compound, symmetry, case, lab value, functional, remark, result
ScInAlN3, Cm, "Cm chemical order, 29% hetero-pairs", -, DFT (PBE), -, volume 13.5 Å³/atom
Sc2InAlN4, P4/mmm, -, -, SevenNet-0 (machine-learned potential), -, volume 11.3 Å³/atom
NaCuAs, P63/mmc, -, -, r2SCAN meta-GGA, -, density 4.438 g/cm³; mean distance to the nearest neighbour 2.601 Å; lattice constant a 4.010 Å; lattice constant c 8.679 Å; mean distance from the Cu site to its 3 nearest neighbours 2.315 Å
ScHO2, Cmc21, at 2 GPa, -, DFT-LDA, -, calculated band gap 4.41 eV
ordered Si0.5Ge0.5, Imm2, +0.5% isotropic strain within the (010) plane, -, vdW-DF2, -, hole mass (harmonic mean over directions) 0.139 m_e
Cd4HgTe5, Imm2, -, -, DFT (PBEsol), -, mean electron effective mass 0.03 m_e
BiGaO3, P63/mmc, at the lattice parameters of LuGaO3, -, mBJ, -, calculated band gap 2.44 eV
FeCu, I41/amd, -, -, DFT (PBE), doubtful, lattice constant c 6.975 Å
Si2CGe, R3m, -, -, SCAN, doubtful: it includes the strain energy of another functional's geometry, formation energy 0.37 eV/atom
CdTiPAs, R3m, "+2% biaxial strain in the (0001) plane, other dimensions held", -, r2SCAN meta-GGA, -, calculated band gap 0.74 eV
AgAlB4C4, P2/m, uniaxially strained by +1% along [001], -, PET-OMAD-S (machine-learned potential), -, volume 9.5 Å³/atom
H4MnO2BrCl, Cm, uniaxially strained by +0.5% along [010], -, DFT (PBE), -, longest distance from O to its first shell of neighbours 0.996 Å
In5PAs4, I-4m2, -, -, HSE06 hybrid DFT, -, calculated band gap 0.30 eV
GeSi3C3Sn, P3m1, -0.5% uniaxial strain along [1-100], -, MACE-MPA-0 (machine-learned potential), doubtful: it relaxed to a cell whose proportions differ from the given one's by over 8%, volume 14.2 Å³/atom
Ni3O4, Fd-3m, -, -, DFT (PBE), -, density of states within about 0.4 eV of the Fermi level 0.622 states/eV per atom
monoclinic nickel tungstate, -, ferromagnetic configuration, "NiWO4 (P2/c): ordered moment 2.25 μB (for Ni, by neutron diffraction, on a single crystal)", mBJ, -, largest spin moment on one atom 1.797 μB